Simulation summary

Calculations on Y3GaO (Pm-3m) with PBEsol yield an a of 4.641 angstrom, a density ρ of 5.854 g/cm^3 and a mean nearest-neighbour distance of 2.513 angstrom.
Calculations on AlAsO4 (C2221) with HSE06 yield an a of 7.312 angstrom, a unit-cell parameter b of 7.322 angstrom, a c of 7.266 angstrom, a density ρ of 2.833 g/cm^3, a mean nearest-neighbour distance of 1.686 angstrom and a shortest O nearest-neighbour distance of 1.674 angstrom. Experimentally, AlAsO4 (P3121) has a density of 3.25 g/cm³.
Calculations on C4Br2F6Te (C2/c) (3 GPa) with HSE06+D3 yield an a of 9.062 angstrom, a unit-cell parameter b of 10.29 angstrom, a c of 9.007 angstrom, a density ρ of 3.675 g/cm^3, a mean nearest-neighbour distance of 1.580 angstrom and a shortest F nearest-neighbour distance of 1.305 angstrom.
With r2SCAN, we obtain for TiV3C3 (R3m) (-1.5% (0001) biaxial strain) an a of 2.926 angstrom, a c of 28.43 angstrom, a density ρ of 5.595 g/cm^3, a mean nearest-neighbour distance of 2.034 angstrom, a shortest V nearest-neighbour distance of 1.972 angstrom and a first-shell V bond distance (max.) of 2.105 angstrom.
Calculations on Hf2Ti2MoIr3 (I-4m2) (-0.5% biaxial strain in the (001) plane) with r2SCAN yield an a of 4.513 angstrom, a c of 12.65 angstrom, a density ρ of 14.50 g/cm^3, a mean nearest-neighbour distance of 2.751 angstrom, a shortest Ti nearest-neighbour distance of 2.748 angstrom and a first-shell Ti bond distance (max.) of 3.191 angstrom.
With r²SCAN+rVV10, we obtain for TaW3Se8 (P-6m2) (-0.8% (0001) biaxial strain) an a of 3.320 angstrom, a c of 26.27 angstrom, a density ρ of 9.035 g/cm^3, a mean nearest-neighbour distance of 2.545 angstrom, a shortest Se nearest-neighbour distance of 2.537 angstrom and a first-shell Se bond distance (max.) of 2.567 angstrom.
With HSE06, we obtain for SrMgZnF6 (P312) (-0.5% (0001) biaxial strain) an a of 5.279 angstrom, a c of 5.243 angstrom, a density ρ of 3.822 g/cm^3, a mean nearest-neighbour distance of 2.044 angstrom, a shortest Mg nearest-neighbour distance of 1.986 angstrom and a first-shell Mg bond distance (max.) of 1.986 angstrom.
Calculations on Mn3Cu (Pmmn) (ε_[001] = -2.25%, uniaxial) with PBEsol (remark: doubtful) yield an a of 4.005 angstrom, a unit-cell parameter b of 5.023 angstrom, a c of 4.184 angstrom, a density ρ of 9.010 g/cm^3, a mean nearest-neighbour distance of 2.422 angstrom and a shortest Mn nearest-neighbour distance of 2.420 angstrom.
With PBEsol, we obtain for UCuSb2 (P4/nmm) an a of 4.294 angstrom, a c of 9.299 angstrom, a density ρ of 10.56 g/cm^3 and a mean nearest-neighbour distance of 2.867 angstrom. In experiments on it, c = 9.64 Å.
With r2SCAN, we obtain for Nb4Al (Fmmm) an a of 3.405 angstrom, a unit-cell parameter b of 4.439 angstrom, a c of 23.18 angstrom, a density ρ of 7.557 g/cm^3, a mean nearest-neighbour distance of 2.793 angstrom and a shortest Nb nearest-neighbour distance of 2.790 angstrom.
Calculations on Co4Al2Si3Ge (Cm) (at 10 GPa) with r2SCAN yield an a of 11.30 angstrom, a unit-cell parameter b of 3.849 angstrom, a c of 6.671 angstrom, a density ρ of 6.325 g/cm^3, a mean nearest-neighbour distance of 2.259 angstrom and a shortest Ge nearest-neighbour distance of 2.254 angstrom.
Calculations on Pt16BiSb (C2/m) with PBEsol yield an a of 9.328 angstrom, a unit-cell parameter b of 8.457 angstrom, a c of 7.950 angstrom, a density ρ of 20.20 g/cm^3, a mean nearest-neighbour distance of 2.776 angstrom and a conventional-cell β of 115.1 °.
Calculations on V3Ta2Al (P4/mmm) with r2SCAN yield an a of 3.199 angstrom, a c of 8.934 angstrom, a density ρ of 9.837 g/cm^3 and a mean nearest-neighbour distance of 2.698 angstrom.
Calculations on SrCa5Ir2O12 (P1) with r2SCAN yield an a of 6.584 angstrom, a unit-cell parameter b of 6.592 angstrom, a c of 6.601 angstrom, a density ρ of 5.020 g/cm^3 and a mean nearest-neighbour distance of 2.062 angstrom.
With r2SCAN, we obtain for Ba3NiO4 (R-3c) an a of 7.825 angstrom, a c of 16.67 angstrom, a density ρ of 6.027 g/cm^3 and a mean nearest-neighbour distance of 2.276 angstrom.
Calculations on Sc5GaN6 (P4/mmm) with r2SCAN yield an a of 3.170 angstrom, a c of 13.36 angstrom, a density ρ of 4.682 g/cm^3 and a mean nearest-neighbour distance of 2.192 angstrom.
With PBEsol, we obtain for Rb2PuO2Cl4 (C2/m) (+2.4% biaxial strain in the (001) plane) an a of 11.68 angstrom, a unit-cell parameter b of 7.615 angstrom, a c of 5.480 angstrom, a density ρ of 4.030 g/cm^3, a mean nearest-neighbour distance of 2.507 angstrom and a shortest Pu nearest-neighbour distance of 1.747 angstrom. In experiments on Rb2PuO2Cl4 (C2/m), a = 11.383, b = 7.534, c = 5.503 Å (100 K, X-ray diffraction, on the paper's own axes).
With r2SCAN, we obtain for HfNi2Al5 (I4/mmm) (-4.5% biaxial strain in the (001) plane) an a of 3.799 angstrom, a c of 14.89 angstrom, a density ρ of 6.658 g/cm^3, a mean nearest-neighbour distance of 2.473 angstrom, a shortest Ni nearest-neighbour distance of 2.401 angstrom and a first-shell Ni bond distance (max.) of 2.692 angstrom.
With r2SCAN, we obtain for FeSbSe (P21/c) an a of 6.202 angstrom, a unit-cell parameter b of 6.096 angstrom, a c of 6.210 angstrom, a density ρ of 7.909 g/cm^3, a mean nearest-neighbour distance of 2.397 angstrom and a conventional-cell β of 113.4 °. Experimentally, it has a density of 7.65 g/cm³ (arsenopyrite type, 298 K, X-ray density).
With PBEsol, we obtain for Cr4ZrSe8 (P-3m1) (+0.75% (0001) biaxial strain) an a of 7.148 angstrom, a c of 5.759 angstrom, a density ρ of 6.066 g/cm^3, a mean nearest-neighbour distance of 2.518 angstrom, a shortest Zr nearest-neighbour distance of 2.679 angstrom and a first-shell Zr bond distance (max.) of 2.880 angstrom.
With r2SCAN, we obtain for B7P3As2Sb2 (R3m) an a of 3.412 angstrom, a c of 58.58 angstrom, a density ρ of 4.741 g/cm^3 and a mean nearest-neighbour distance of 2.037 angstrom.
With PBEsol, we obtain for UCu2Ge2 (I4/mmm) an a of 3.972 angstrom, a c of 10.28 angstrom, a density ρ of 10.45 g/cm^3 and a mean nearest-neighbour distance of 2.531 angstrom. Experimentally, it has a = 4.063, c = 10.229 Å (polycrystal, X-ray powder diffraction).
Calculations on ε-indium(III) sulfide (ε_[11-20] = +1%, uniaxial) with HSE06 yield an a of 6.579 angstrom, a c of 17.62 angstrom, a density ρ of 4.878 g/cm^3, a mean nearest-neighbour distance of 2.558 angstrom, a shortest In nearest-neighbour distance of 2.555 angstrom and a first-shell In bond distance (max.) of 2.724 angstrom. In experiments on unstrained In2S3 (R-3c), a = 6.561, c = 17.57 Å (diffraction). In experiments on unstrained In2S3 (β, I41/amd), the density is 4.63 g/cm³ (300 K).
With r2SCAN, we obtain for TaW5Mo4 (P4/mmm) an a of 3.174 angstrom, a c of 15.93 angstrom, a density ρ of 15.36 g/cm^3, a mean nearest-neighbour distance of 2.743 angstrom, a shortest W nearest-neighbour distance of 2.733 angstrom and a first-shell W bond distance (max.) of 2.791 angstrom.
Calculations on ScHf2Fe9 (R-3m) with r2SCAN yield an a of 4.948 angstrom, a c of 23.79 angstrom, a density ρ of 8.935 g/cm^3 and a mean nearest-neighbour distance of 2.541 angstrom.
Calculations on SnGe4Se3Te2 (I4mm) (-1% (110) biaxial strain) with r2SCAN yield an a of 4.129 angstrom, a c of 29.80 angstrom, a density ρ of 5.893 g/cm^3, a mean nearest-neighbour distance of 2.674 angstrom, a shortest Ge nearest-neighbour distance of 2.536 angstrom and a first-shell Ge bond distance (max.) of 3.316 angstrom.
With PBEsol, we obtain for PuAu5 (P6/mmm) an a of 5.494 angstrom, a c of 4.612 angstrom, a density ρ of 16.93 g/cm^3 and a mean nearest-neighbour distance of 2.835 angstrom.
Calculations on Cd3HgTe4 (Amm2) with HSE06 yield an a of 4.643 angstrom, a unit-cell parameter b of 9.278 angstrom, a c of 13.12 angstrom, a density ρ of 6.158 g/cm^3 and a mean nearest-neighbour distance of 2.841 angstrom.
Calculations on NbTa3C2 (C2/m) (-1.5% (001) biaxial strain) with r2SCAN yield an a of 9.757 angstrom, a unit-cell parameter b of 6.146 angstrom, a c of 7.356 angstrom, a density ρ of 13.38 g/cm^3, a mean nearest-neighbour distance of 2.174 angstrom and a shortest Nb nearest-neighbour distance of 2.177 angstrom.
Calculations on Cu2HgPbSe2Te2 (C2) (ε_[001] = -1%, uniaxial) with r2SCAN yield an a of 13.61 angstrom, a unit-cell parameter b of 6.124 angstrom, a c of 6.036 angstrom, a density ρ of 6.976 g/cm^3, a mean nearest-neighbour distance of 2.533 angstrom and a shortest Te nearest-neighbour distance of 2.583 angstrom.
With r2SCAN, we obtain for BeCuGaSe3 (Cc) an a of 6.671 angstrom, a unit-cell parameter b of 11.55 angstrom, a c of 6.672 angstrom, a density ρ of 5.195 g/cm^3, a mean nearest-neighbour distance of 2.285 angstrom and a conventional-cell β of 109.4 °.
With HSE06, we obtain for NaLa2TaO6 (P21/c) an a of 5.682 angstrom, a unit-cell parameter b of 5.973 angstrom, a c of 9.900 angstrom, a density ρ of 6.896 g/cm^3, a mean nearest-neighbour distance of 2.097 angstrom and a conventional-cell β of 124.1 °.